First-principles data

With GW (G0W0@PBE), we obtain for InAlO3 [I4/mcm] a theoretical min. direct gap of 1.867 eV.
Calculations on pyrite-type SnO2 [Pa-3] with r²SCAN yield a Poisson's ratio νH in the Hill approximation of 0.291, a vL (polycrystal) of 7.212 km/s, a S-wave velocity of the polycrystalline material of 3.913 km/s and a Debye temperature (elastic) of 583.8 K. When SnO2 (P42/mnm) is measured, the Poisson's ratio is 0.291 (polycrystal, 293 K) and the Debye temperature is 555 K (single crystal, from elastic constants, from ultrasonic elastic constants). When SnO2 (cassiterite, P42/mnm) is measured, the longitudinal speed of sound is 6.95 km/s (mean value for mineral). When SnO2 (rutile, P42/mnm) is measured, the transverse speed of sound is 3.84 km/s.